CuSiAsTe (#160) / HSE12+SOC / volume per atom: 23.4 Å³/atom
CsB3S5 (#1) / DFT-r2SCAN / volume per atom: 23.8 Å³/atom
GaIn3Au2Ti2 (#69) / PET-MAD-S 1.6 (machine-learned potential) / volume per atom: 18.4 Å³/atom
PbFCl-type BaFBr / DFT-PBEsol / volume per atom: 24.4 Å³/atom [experiment: volume 25.20 Å³/atom (diffraction)]
NiNb (#129) / PET-OMat-S (machine-learned potential) / volume per atom: 14.7 Å³/atom
CdHfN2 (R-3m), -0.8% biaxial strain in the (0001) plane / DFT-PBEsol / volume per atom: 12.3 Å³/atom
Hf2ZrC2 (#71) / DFT-HSE06 / volume per atom: 15.2 Å³/atom
CdMgS2 (Pmn21), +1.2% uniaxial strain along [001] / r2SCAN+D3(BJ)-ATM / volume per atom: 23.7 Å³/atom